Simulation summary

Zr2InN (No. 194), -0.75% uniaxial strain along [0001]
functional: hybrid DFT (HSE06)
volume: 17.3 Å³ per atom

AuCu (No. 221)
functional: DFT (r2SCAN)
remark: doubtful
Fermi velocity averaged over the Fermi surface: 11.27 10⁵ m/s

InGe (P4/mmm)
functional: TPSS
E_f: 0.14 eV atom⁻¹

Zr2Ti2PbAs (No. 107)
functional: PBEsol+DMFT
largest screened d-shell local moment in the paramagnetic phase: 0.324 Bohr magnetons
largest instantaneous d-shell magnetic moment: 1.677 Bohr magnetons
quasiparticle mass enhancement: 1.266

MgAu4Sn (No. 216)
functional: DFT (r2SCAN)
remark: without LO-TO splitting
top zone-centre optical mode: 217 cm^-1

Mg2HgZnTe4 (P3m1)
functional: hybrid DFT (HSE06)
calculated minimum direct band gap: 1.484 eV

Cu4Zn2Si2Se5S3 (No. 1), +4.5% shear strain between [001] and [100]
functional: evGW0@PBEsol
calculated minimum direct band gap: 1.785 eV

AlZnSn (P63mc)
functional: DFT (r2SCAN)
DOS within ~0.2 eV of EF: 0.317 states/eV per atom
orientationally averaged unscreened plasma frequency: 6.601 eV
Drude plasma frequency for light polarized in the basal plane: 6.694 eV
c-axis Drude plasma frequency: 6.410 eV
direction-averaged resistivity scaling figure of merit (ρ0λ): 12.46 10⁻¹⁶ Ω m²
in-plane ρλ product: 12.05 10⁻¹⁶ Ω m²

Hf2N2O (No. 12)
functional: hybrid DFT (HSE06)
lowest optical phonon frequency at Γ (imaginary shown as negative): 100.0 cm^-1

MnCo2Ge (Fm-3m), +0.8% uniaxial strain along [111]
functional: OFR2
DOS within ~0.2 eV of EF: 0.319 states/eV per atom
Fermi velocity averaged over the Fermi surface: 5.112 10⁵ m/s
spin polarisation in the vicinity of the Fermi level: 97.17 %
largest on-site spin moment: 3.082 Bohr magnetons
elastic strain energy: 0.645 meV/atom
longitudinal stress in uniaxial tension (+) or compression (−): 2.809 GPa
measured: unstrained MnCo2Ge (Fm-3m): ordered moment 3.25 μB (for Mn, XMCD)

Y2ZrN3 (No. 139)
functional: WC
DOS within ~0.2 eV of EF: 0.190 states/eV per atom

TiCuGeSi (No. 129)
functional: DFT-LDA
E_f: -0.46 eV atom⁻¹

rock salt InTe, +3% shear strain between [001] and [110]
functional: hybrid DFT (HSE06)
remark: without LO-TO splitting
top zone-centre optical mode: 81 cm^-1

Hg7S2Se2Te3 (No. 160)
functional: DFT (PBEsol)
remark: without LO-TO splitting
top zone-centre optical mode: 242 cm^-1

Ti3Au2 (No. 139)
functional: SevenNet-l3i5 (machine-learned potential)
remark: doubtful: it relaxed to a cell whose proportions differ from the given one's by over 8%
C44: 44.61 GPa
νH: 0.370
longitudinal sound velocity vl (polycrystalline): 3.812 km s⁻¹
shear sound speed (polycrystalline): 1.731 km s⁻¹
Debye temperature (elastic): 225.1 K

ordered Hf0.5Ti0.5N (No. 166)
functional: HISS
calculated Eg: 0.00 eV